First-principles data

Al1 N2 Sc1 (#123), -1% [100] uniaxial strain by B3LYP => calculated smallest direct gap 2.228 eV
Al5 Cu1 W2 (#123), under biaxial strain of -0.8% in the (110) plane by DFT (PBE) (remark: doubtful) => strain normal to the (110) plane 0.264 %
Au1 Ge1 Li2 (#216), -0.8% [001] uniaxial strain by DFT (PBE) => volume 15 Å³ per atom [experimental value: unstrained Au1 Ge1 Li2 (F-43m): volume = 14.68 Å³/atom (diffraction)]
Bi1 Li2 Nb1 O6 (#148) by DFT (PBEsol) => volume 11 Å³ per atom
MgAl3 (Cmmm), -1.5% biaxial strain in the (001) plane by DFT (PBE) => volume 18 Å³ per atom
CoMn2SnO6 (R3) by AM05 => net moment 0.9 μB per atom
Ge1 O4 Zn3 (#8) by DFT-LDA (remark: doubtful: it includes the strain energy of another functional's geometry) => energy of formation -1.4 eV per atom
ScInGa2O6 (R3), -1.5% biaxial strain in the (0001) plane by DFT (PBEsol) => volume 11 Å³ per atom
Al1 In1 O3 (#148) by HSEsol => calculated band gap 4.2 eV
Al1 Ga3 N3 P1 (#156) by MACE-MPA-0 (machine-learned potential) => volume 13 Å³ per atom
Bi1 In1 Ni2 (#99), at 12 GPa by DFT (PBEsol) => change in volume -8.786 %
orthorhombic tridymite (silica) (#20), under biaxial strain of +2% in the (001) plane by RPBE => energy relative to the unstrained cell 2.606 meV/atom, mean in-plane stress, positive in tension 1.443 GPa
YNbSe4 (P-6m2) by optB88-vdW => volume 26 Å³ per atom
Ni3 Pb1 Sn1 (#166) by DFT (PBE) => lattice constant a 5.311 Å, lattice constant c 20.24 Å
Cd2 Hg2 S1 Se1 Te2 (#25) by Stillinger-Weber (force field) => volume 30 Å³ per atom
Pb3 S8 Si1 (#166) by PET-OMAD-S (machine-learned potential) (remark: without LO-TO splitting) => top optical phonon 369 cm⁻¹
Co1 O6 Pr2 Zr1 (#225) by DFT (PBE) => density 7.069 g/cm³, mean distance to the nearest neighbour 2.099 Å, lattice constant a 7.916 Å, mean distance from the Pr site to its 12 nearest neighbours 2.800 Å
hexagonal gallium telluride (#194) by r2SCAN+D4 => calculated band gap 0.2 eV [experimental value: GaTe (P63/mmc): smallest direct gap = 1.45 eV (film, optical transmission)]
Ru3 Ta1 (#166) by SCAN => density of states within about 0.4 eV of the Fermi level 1.048 states/eV per atom
O6 Pb1 Ru2 Sn1 (#123) by DFT (PBEsol) (remark: doubtful) => net moment 0.3 μB per atom
Al4 S1 Se1 Te2 (#156) by PET-OMat-S+D3(BJ) (machine-learned potential) => shear modulus (Hill average) 15.73 GPa, Young's modulus (Hill average) 39.59 GPa, elastic constant C11 78.46 GPa, elastic constant C12 19.56 GPa, elastic constant C13 9.15 GPa, elastic constant C33 35.01 GPa
Co1 Mo1 Ni1 (#107) by DFT (PBEsol) => density 9.940 g/cm³, mean distance to the nearest neighbour 2.493 Å, lattice constant a 2.592 Å, lattice constant c 10.62 Å, mean distance from the Mo site to its 12 nearest neighbours 2.595 Å
antifluorite potassium telluride by MS2 (remark: doubtful) => hole mass (harmonic mean over directions) 8.756 m_e
Al2 In3 Sb5 (#5), at the lattice parameters of Ga3Al2Sb5 by TPSS => hole mass (harmonic mean over directions) 0.151 m_e